DFT results

Compound & Space group & Method & Equilibrium volume predicted by a machine-learned interatomic potential [A^3/atom] & E_f (MLIP energies, MLIP-relaxed geometries) [eV atom⁻¹] & Formation energy with respect to competing phases, with relaxations and energies from the same ML interatomic potential [meV/atom] & experiment \\
\hline
SnTiZn2 & No. 225 & the learned potential PET-MAD, at its own relaxed structure and not DFT's & 17.17 & 0.189 & 433 & - \\
Ge3V5 & No. 140 & the learned potential PET-OMATPES, at its own relaxed structure and not DFT's & 13.84 & -0.370 & 53 & formation enthalpy -331.8 kJ/mol (tetragonal, 298 K); Ge3V5 (P63/mcm): volume 14.23 Å³/atom (diffraction) \\